Computed values

## B2 PbTe
r2SCAN+rVV10 results
volume: 31 Å³/atom
measured: PbTe (Fm-3m): volume = 33.61 Å³/atom (298 K, diffraction)